Calculated properties

At the r²SCAN level, CrB-type CaSi [Cmcm] shows a formation energy from the elements of -0.60 eV per atom. As measured, it has a formation enthalpy of -99.2 kJ/mol (give or take 0.023, at 298 K, from vapour pressures by Knudsen effusion).
According to GGA-PBEsol, AlGa5P5Sb [P3m1] has a formation energy from the elements of -0.33 eV per atom.